Simulation summary

rhombohedral MgCN2 (R-3m)
functional: r2SCAN
remark: doubtful: two programs disagree under PBEsol
Tr(κ_L)/3 at 300 K: 27.05 W/(m K)
phonon thermal conductivity perpendicular to the c-axis at 300 K: 25.80 W/(m K)
c-axis κ_lat at 300 K: 29.57 W/(m K)
average lattice thermal conductivity of the isotopically pure crystal at 300 K: 28.08 W/(m K)

cubic ordered Zr0.75Ti0.25O2 (P-43m), under biaxial strain of -1.6% in the (001) plane
functional: rigid-ion Morse (force field)
V/N: 10.8 Å³ per atom

tetragonal IrPd2Zn (I4/mmm)
functional: PBEsol
V/N: 14.1 Å³ per atom

trigonal ordered Zr0.5Hf0.5S1.5Se0.5 (P3m1)
functional: HSE06
calculated band gap: 1.26 eV

monoclinic BeMn3S4 (Cm)
functional: PBEsol
enthalpy of formation: -0.65 eV/atom

NaPdO6Br (P312)
functional: r2SCAN+D3(BJ)-ATM
electron band mass: 1.92 m_e

Sr2PdAg (R3m)
functional: HSE06
enthalpy of formation: -0.41 eV/atom

monoclinic ordered Pb2CdS1.5Se1.5 (C2/m)
functional: MACE-MPA-0 (machine-learned potential)
lowest optical phonon frequency at Γ (imaginary shown as negative): -43.82 cm⁻¹

cubic perovskite CsMgCl3
functional: PBEsol
bulk modulus K: 36 GPa

cubic ordered Al0.75In0.25Se (Pm-3m), uniaxial [110] strain of +1.6%
functional: optB88-vdW
remark: doubtful
DOS within ~0.2 eV of E_F: 0.526 states/eV per atom

Cs2HgGeSe4 (I-42m)
functional: PBEsol
enthalpy of formation: -0.70 eV/atom

half-Heusler TiIrSb, uniaxial [110] strain of -2.4%
functional: r2SCAN
V/N: 19.1 Å³ per atom

TaB (Cmcm), -0.8% biaxial strain in the (001) plane
functional: MACE-MPA-0 (machine-learned potential)
remark: without LO-TO splitting
maximum zone-center phonon frequency (no LO-TO splitting): 583 cm⁻¹

tetragonal RuCu (P4mm)
functional: PBEsol
remark: without LO-TO splitting
maximum zone-center phonon frequency (no LO-TO splitting): 266 cm⁻¹

zincblende InN, under biaxial strain of -3% in the (110) plane
functional: HSE12s
V/N: 14.8 Å³ per atom
lab value: unstrained InN (P63mc): volume 15.39 Å³/atom (diffraction)

cubic MgZr3N (Pm-3m)
functional: r2SCAN
V/N: 18.5 Å³ per atom